## NaScTe<sub>2</sub> [I4/mcm], lattice parameters set to NaAlTe<sub>2</sub> values
PBE results
theoretical band gap: 0.82 eV
expt.: unstrained NaScTe2 (R-3m): band gap 1.2 eV (powder, optical absorption)

## Li<sub>2</sub>S<sub>4</sub>SnZn [I-42m], under uniaxial strain of -1.5% in the [100] direction
r2SCAN results
elastic strain energy: 0.434 meV per atom
applied uniaxial stress (σ > 0 for tension): -0.401 GPa

## BaCuF4 [Cmc21], +1.5% biaxial strain in the (001) plane
rSCAN results
theoretical band gap: 0.00 eV

## wurtzite MgO
r2SCAN+D4 results
direction-averaged hole mass m<sub>h</sub> (harmonic mean): 1.083 m_e

## In2S [Pn-3m]
PBEsol results
formation enthalpy: 0.47 eV atom⁻¹

## CaH2 [P42/mnm]
PBEsol results
energy per atom referenced to the Pnma structure: 157.5 meV per atom

## AlGaN<sub>4</sub>Sc<sub>2</sub> [R3m]
PBE results
direction-averaged hole mass m<sub>h</sub> (harmonic mean): 0.652 m_e
isotropic shear modulus μ (Hill approximation): 127.1 GPa
VRH Young's modulus: 317.1 GPa
stiffness matrix element C11: 419.7 GPa
stiffness matrix element C12: 121.7 GPa

## B3 BeTe
PBEsol results
crystal density: 5.133 g/cm^3
mean NN distance: 2.430 Å
cell parameter a: 5.612 Å
average of the 4 shortest interatomic distances from the Be site: 2.430 Å
expt.: density 5.09 g/cm³, a = 5.626 Å (sphalerite, 298 K)

## C<sub>2</sub>SiTi [P3m1], P3m1 ordering, 25% unlike pairs
PBE results
V/N: 11.8 Å3/atom

## CdFeTe<sub>2</sub> [P-4m2], (001) in-plane biaxial strain of +2%
PBE results
remark: doubtful
average DOS within approximately ±0.4 eV of the Fermi level: 0.693 states/eV per atom

## CaBe2Ge2-type Ni<sub>2</sub>P<sub>2</sub>Th
SevenNet-l3i5 (machine-learned potential) results
stiffness matrix element C44: 66.89 GPa
VRH Poisson's ratio: 0.350
longitudinal acoustic velocity (polycrystalline average): 5.257 km/s
isotropic aggregate V<sub>S</sub>: 2.524 km/s
θ<sub>D</sub>^el: 341.1 K

## AlLaO<sub>3</sub> [P3m1]
PBEsol results
V/N: 13.0 Å3/atom
expt.: AlLaO3 (Pm-3m): volume 11.08 Å³/atom (diffraction)